GW (G0W0 from PBE) predicts that hexagonal LiO (space group P6_3/mmc) (+0.75% biaxial strain in the (0001) plane) has a computed smallest direct gap of 5.348 eV. When unstrained LiO (P63/mmc) is measured, the optical gap is 3.0 eV (powder, 295 K, UV/Vis diffuse reflectance).
HSE06@PBE gives 2H-WSSe a computed smallest direct gap of 2.288 eV. When WSSe (alloy, P63/mmc) is measured, the optical gap is 1.77 eV (1 layer, micro-photoluminescence peak).
GW (G0W0 from LDA) gives B1 N1 (space group P6_3/mmc) (started as NiAs type) a computed smallest direct gap of 5.888 eV. Measurements on B1 N1 (hexagonal (h-B1 N1), P63/mmc) find a smallest direct gap of 6.45 eV (film, doped, 300 K, photocurrent excitation spectroscopy).
PBE+D3 gives Ga4P3As (space group Amm2) a computed smallest direct gap of 1.226 eV.
DFT (LDA) gives herzenbergite (SnS) (+1% uniaxial strain along [001]) a computed smallest direct gap of 0.855 eV. In the lab, unstrained SnS (orthorhombic, Pnma) shows a smallest direct gap of 1.3 eV.
MS2 gives ceria (CeO2) (space group Fm-3m) (-1% biaxial strain in the (111) plane) a computed smallest direct gap of 2.325 eV. Experimentally, unstrained CeO2 (fluorite, Fm-3m) has a smallest direct gap of 3.37 eV (powder, diffuse reflectance).
DFT-HSE06 gives half-Heusler ScPtSb a computed smallest direct gap of 1.137 eV.
DFT (LDA) predicts that ScBiAl2O6 (space group I-42m) has a computed smallest direct gap of 2.688 eV.
DFT-r2SCAN gives BaSrPt2O6 (barium strontium platinum oxide) (space group P-6m2) a computed smallest direct gap of 2.305 eV.
DFT (LDA) predicts that YSc2In2N5 (space group Cm) (-3% biaxial strain in the (001) plane, other dimensions held) has a computed smallest direct gap of 1.284 eV.
HSEsol predicts that a sheet of Hf2TiSnS8 (+1% uniaxial strain in its plane, at right angles to a shortest lattice vector) has a computed smallest direct gap of 1.741 eV.
PBE0@PBE gives Li1 N1 O2 (space group Imm2) a computed smallest direct gap of 4.958 eV.
DFT-HSE06 predicts that ScLuO3 (space group P3m1) (+2.4% biaxial strain in the (0001) plane, other dimensions held) has a computed smallest direct gap of 5.633 eV.
HSE06@PBE predicts that AlGa3O6 (space group R3) (-0.8% biaxial strain in the (10-10) plane) has a computed smallest direct gap of 5.313 eV. When Al0.5Ga1.5O3 (alloy, monoclinic beta, C2/m) is measured, the band gap is 5.15 eV (film, XPS energy loss onset).
r²SCAN+rVV10 gives InAlO3 (indium aluminum oxide) (space group P6_3/mmc) a computed smallest direct gap of 3.275 eV.
DFT-PBEsol predicts that Ge1 O4 Ti1 (space group P2_1/c) (-3% uniaxial strain along [100]) has a computed smallest direct gap of 1.556 eV.
HSE06@PBE predicts that a two-dimensional crystal of PbS (lead sulfide) has a computed smallest direct gap of 2.317 eV.
DFT (LDA) gives 3C-SiC a computed smallest direct gap of 4.508 eV. In experiments on it, the smallest direct gap is 5.8 eV (3C, X5v-X1c critical point transition, assigned with band calculation, reflectivity).
rVV10 gives a two-dimensional crystal of Mo1 O6 Te1 (remark: doubtful: the gap is so narrow that the bands may be crossed or inverted) a computed smallest direct gap of 0.120 eV.
rVV10 gives 2H-WTe2 (+1.5% uniaxial strain along [1-100], other dimensions held) a computed smallest direct gap of 0.849 eV.
GW (G0W0 from PBE) predicts that MgZnO2 (magnesium zinc oxide) (space group P-4m2) (+1% biaxial strain in the (001) plane) has a computed smallest direct gap of 3.564 eV. As measured, MgZnO2 (alloy, P63mc) has a band gap of 4.5 eV (film).
DFT-PBE gives cubic perovskite CsPbBr3 (-0.8% uniaxial strain along [111]) a computed smallest direct gap of 1.765 eV.
vdW-DF2 predicts that Ge1 O8 Sn3 (space group C2/m) (remark: doubtful: the gap is so narrow that the bands may be crossed or inverted) has a computed smallest direct gap of 0.543 eV.
PBE0@PBE predicts that a two-dimensional crystal of Ge1 S2 Sn1 (on the lattice of SnGeSe2) has a computed smallest direct gap of 2.861 eV.